rev-vdW-DF2 run on SnZnSe2 (P3m1) finished: volume = 28 Å³ per atom
r2SCAN+D3(BJ) run on C2N2Se3 (Pnma), P = 1 GPa finished: volume = 20 Å³ per atom [experimental value: C2N2Se3 (Pnma) at ambient pressure: volume 21.32 Å³/atom (125 K, diffraction)]
PBEsol run on Hg2ZnSeTe2 (P3m1) finished: volume = 30 Å³ per atom
PET-OMat-S (machine-learned potential) run on Lu5Cu4Al (P4/mmm) finished: volume = 20 Å³ per atom
r2SCAN run on In2Si2O7 (P2_1/m), +0.75% strain applied along the [100] axis finished: volume = 12 Å³ per atom [experimental value: unstrained In2Si2O7 (C2/m): volume 11.89 Å³/atom (300 K, diffraction)]
PBEsol run on HfCoNiSi2 (Cccm) finished: volume = 13 Å³ per atom
SevenNet-l3i5 (machine-learned potential) run on BaCu2O2 (I4_1/amd) finished: volume = 17 Å³ per atom [experimental value: volume 16.48 Å³/atom (diffraction)]
LDA run on Cr4AgHgSe8 (F-43m) finished: volume = 21 Å³ per atom
PBEsol run on Na5CoSeO2 (P4/mmm) finished: volume = 19 Å³ per atom
LDA run on Ni3AuInBi (P-6m2) finished: volume = 16 Å³ per atom
HSE06 run on NbO2 (C2/m) finished: volume = 13 Å³ per atom [experimental value: NbO2 (I41/a): volume 11.71 Å³/atom (diffraction)]
PBEsol run on Na2CdCl4 (C2/m) finished: volume = 23 Å³ per atom